Calculated properties

MgZnO₂ (P3m1), uniaxial strain ε = +3% along [112̄0] by PBEsol (remark: without LO-TO splitting) -> maximum zone-center phonon frequency (no LO-TO splitting) 533 cm^-1
HgGaSSe (R3m) by r2SCAN+D3(BJ) -> DOS near E_F (about ±0.2 eV) 0.544 states/eV per atom
In₂NCl (R3m) by PBE+D3(BJ) -> hole effective mass m_h* harmonically averaged over directions 0.485 mₑ
zincblende indium(III) arsenide (F4̄3m), uniaxial strain ε = +0.75% along [111] by LDA (remark: without LO-TO splitting) -> maximum zone-center phonon frequency (no LO-TO splitting) 214 cm^-1 [measured: unstrained InAs (zincblende, F-43m): highest zone-centre phonon 217.4 cm⁻¹ (300 K, polarized micro-Raman)]
WMoN₂ (Pmc2₁), biaxially strained by +1.5% in the (100) plane by r2SCAN -> cell parameter a 2.829 Å, lattice parameter b 5.089 Å, lattice constant c 5.743 Å, density 12.36 g/cm3, average distance from each atom to its closest neighbor 2.177 Å, shortest Mo nearest-neighbour distance 2.208 Å
hexagonal rhenium diboride by PW91 -> calculated bandgap 0.00 eV
Al₂PAs (C2) by PBE+rVV10L (remark: doubtful: it includes the strain energy of another functional's geometry) -> heat of formation -0.52 eV/atom
YZrPt₄ (F4̄3m), at 15 gigapascals by optB86b-vdW -> volume 16.9 Å³ per atom
HfVPtSe₆ (P3m1), biaxially strained by +2% in the (112̄0) plane by PBE+D3(BJ) -> DOS near E_F (about ±0.2 eV) 0.321 states/eV per atom, electron spin polarization in an energy window around E_F 65.51 %, largest on-site spin moment 1.367 Bohr magnetons, strain energy 4.009 meV per atom, direction-averaged in-plane stress σ_ip (positive for tension) 1.651 GPa
W₂Se₃S, 2D slab, biaxially strained in plane by +0.5% by HSE06 -> calculated bandgap 2.20 eV
Ta₂CoAl (Pmmm) by PET-OMat-S (machine-learned potential) -> volume 15.4 Å³ per atom
LaBaAlTiO₆ (F4̄3m), cell parameters taken from LaPbAlTiO₆ by SCAN (remark: doubtful) -> hole effective mass m_h* harmonically averaged over directions 1.075 mₑ
hexagonal close-packed platinum by PBE -> DOS near E_F (about ±0.2 eV) 1.815 states/eV per atom, mean Fermi velocity ⟨v_F⟩ 3.875 10⁵ m/s
La₂GeSiO₇ (Cm) by PBEsol -> bulk modulus K 108 GPa
body-centered cubic gold by WC -> volume 17.1 Å³ per atom [measured: Au (Fm-3m): volume 16.96 Å³/atom (diffraction)]
lutetium niobate (I4₁/amd), cell parameters taken from DyNbO₄ by HSE06 -> calculated bandgap 5.61 eV
RuFe4B2P (I4/mcm) by PBE -> calculated gap between occupied and unoccupied bands at the sampled k-points (may overestimate the band gap, reported as 0 below 0.1 eV) 0.00 eV
TiMoS₄ (Pm) by PBE+D3(BJ) -> DOS near E_F (about ±0.2 eV) 0.576 states/eV per atom
Cd4ZnS2Se3 (Imm2) by AM05 -> heat of formation -0.59 eV/atom
neodymium orthoferrite (Pm3̄m), at 15 gigapascals by PBE (remark: not the ground state) -> DOS near E_F (about ±0.2 eV) 2.203 states/eV per atom, electron spin polarization in an energy window around E_F 44.09 %, largest on-site spin moment 3.028 Bohr magnetons [measured: NdFeO3 (orthorhombic perovskite, Pnma) at ambient pressure: ordered moment 4.57 μB (powder, for Fe, neutron diffraction)]
W₃Ti₄MoSi₈ (Pm), under biaxial strain of +1.6% in the (010) plane, other dimensions fixed by rev-vdW-DF2 -> DOS near E_F (about ±0.4 eV) 0.669 states/eV per atom
BaSrRu₂O₆ (Imm2) by PW91 -> net spin moment 0.36 Bohr magnetons per atom
Ti₂CO₂ (I4̄m2), uniaxial strain ε = +1% along [100] by PET-MAD-S 1.6 (machine-learned potential) -> lowest optical-branch frequency at the BZ center (negative for an imaginary mode) 167.9 cm^-1
Zr12MnCoTe4 (P-62m), +2% biaxial strain in the (0001) plane by LDA -> out-of-plane strain normal to (0001) -1.581 %
LaTaO₂Se₂ (R3̄m) by PBEsol -> heat of formation -1.69 eV/atom
In₃Li₅O₄ (C2/m) by SevenNet-0 (machine-learned potential) (remark: without LO-TO splitting) -> maximum zone-center phonon frequency (no LO-TO splitting) 871 cm^-1
PbTiO3 (R3m) by PBE -> volume 12.9 Å³ per atom [measured: PbTiO3 (P4mm): volume 12.62 Å³/atom (298 K, diffraction)]
ZrTi₂TaVN₅ (Imm2), uniaxial strain ε = -4.5% along [001] by PBE -> DOS near E_F (about ±0.2 eV) 0.521 states/eV per atom, electron spin polarization in an energy window around E_F 19.33 %, largest on-site spin moment 1.081 Bohr magnetons, strain energy 25.82 meV per atom, uniaxial stress (tension positive) -17.19 GPa
Hf₂Zr₄CO₅ (P3m1) by PBEsol -> volume 11.8 Å³ per atom
Si2SeCTe5 (P3m1) by SevenNet-0 (machine-learned potential) (remark: doubtful: it includes the strain energy of another functional's geometry) -> heat of formation 0.58 eV/atom
Sc₂InGaO₆ (Cm) by PBE -> electron effective mass 0.45 mₑ
PbSiAs₂ (R3m), biaxially strained by +0.75% in the (0001) plane by MACE-MPA-0+D3(BJ) (machine-learned potential) -> lowest optical-branch frequency at the BZ center (negative for an imaginary mode) -26.05 cm^-1